EAM (force field) run on fcc gold finished: bulk modulus = 167 GPa; vs experiment: bulk modulus 167 GPa
r2SCAN meta-GGA run on wurtzite BeO (P63mc), +0.5% biaxial strain in the (0001) plane finished: volume = 7.0 Å³ per atom; vs experiment: unstrained BeO (P63mc): volume 6.90 Å³/atom (diffraction)
PBE+U run on Bi1 Li1 O6 Zr2 (R3) finished: calculated band gap = 3.13 eV
SevenNet-0 (machine-learned potential) run on NiZnInSn (P3m1) finished: lowest optical phonon at the zone centre (negative if imaginary) = 95.90 cm⁻¹